DFT results

MgSc2C2 (P-6m2), +1% biaxial strain in the (0001) plane | MACE-MPA-0 (machine-learned potential) | softest optical mode frequency at q = 0 (negative if unstable): -72.00 cm-1
YAl2N3 (P3m1, No. 156) | GGA-PBEsol | softest optical mode frequency at q = 0 (negative if unstable): 76.49 cm-1
H2HfTeO6 (R-3) | GGA-PBE | softest optical mode frequency at q = 0 (negative if unstable): -1367 cm-1
In2SSe2 (P-3m1, No. 164) | DFT-LDA | softest optical mode frequency at q = 0 (negative if unstable): -123.2 cm-1
InGaPSb (R3m, No. 160) | GGA-PBEsol | softest optical mode frequency at q = 0 (negative if unstable): 48.78 cm-1
In2Sb2S3Te3 (Cm, No. 8) | PET-OMat-S (machine-learned potential) | softest optical mode frequency at q = 0 (negative if unstable): -30.80 cm-1
Zr2TiN3 (P21/m) | SevenNet-0 (machine-learned potential) | softest optical mode frequency at q = 0 (negative if unstable): 119.5 cm-1
dolomite-type MgCdC2O6 (R-3, No. 148), +3.6% [1-100]/[0001] shear strain | GGA-PBE | softest optical mode frequency at q = 0 (negative if unstable): 125.0 cm-1 | mean electronic dielectric constant ε_∞: 3.066 | static refractive index n(0) averaged over directions: 1.751
beta-tin(IV) nitride | SevenNet-l3i5 (machine-learned potential) | softest optical mode frequency at q = 0 (negative if unstable): 57.18 cm-1
quartz-type germania | GGA-PBE | softest optical mode frequency at q = 0 (negative if unstable): 111.6 cm-1 | mean electronic dielectric constant ε_∞: 3.125 | static refractive index n(0) averaged over directions: 1.768 | double refraction (n_e − n_o): 0.031 [measured: refractive index = 1.708 (crystalline, 4-coordinated Ge, at 589 nm, mean over crystal directions if anisotropic), size of the birefringence = 0.04 (hexagonal); GeO2 (P42/mnm): electronic permittivity = 4.1 (in the basal plane)]
Cs4WTeO6 (P3, No. 143) | DFT-LDA | softest optical mode frequency at q = 0 (negative if unstable): 42.94 cm-1 | mean electronic dielectric constant ε_∞: 3.357 | static refractive index n(0) averaged over directions: 1.832 | double refraction (n_e − n_o): 0.097
YAlN2 (P4/mmm, No. 123), with the lattice vectors of YScN2 | GGA-PBE | softest optical mode frequency at q = 0 (negative if unstable): -326.4 cm-1
FeCo2Ga (Cmmm, No. 65) | SevenNet-0 (machine-learned potential) | softest optical mode frequency at q = 0 (negative if unstable): 114.5 cm-1
ZnGeCl6 (R-3, No. 148), with the lattice vectors of ZnSnCl6 | GGA-PBE | softest optical mode frequency at q = 0 (negative if unstable): -50.85 cm-1 | mean electronic dielectric constant ε_∞: 4.726 | static refractive index n(0) averaged over directions: 2.174
SnZnSeTe (P3m1, No. 156) | GGA-PBE | softest optical mode frequency at q = 0 (negative if unstable): 24.94 cm-1
CoSbS (P213), -2.4% biaxial strain in the (001) plane | MACE-MPA-0+D3(BJ) (machine-learned potential) | softest optical mode frequency at q = 0 (negative if unstable): 119.9 cm-1